lacunar spinel Mo4AlS8 (F-43m): theory against experiment

Lattice constant a. Calculations give 9.662 Å with PBEsol and 9.778 Å with r2SCAN. Measurements give 9.729 Å (300 K, X-ray powder diffraction) and 9.719 Å (diffraction).

Volume. Calculations give 17.35 Å³/atom with PBEsol, 18.11 Å³/atom with PBE, 18.03 Å³/atom with r2SCAN, 18.19 Å³/atom with SevenNet-l3i5 (machine-learned potential), 17.4 Å³/atom with AM05, 18.08 Å³/atom with PET-OMat-S (machine-learned potential) and 18.13 Å³/atom with MACE-MPA-0 (machine-learned potential). In the lab it is 17.65 Å³/atom (diffraction).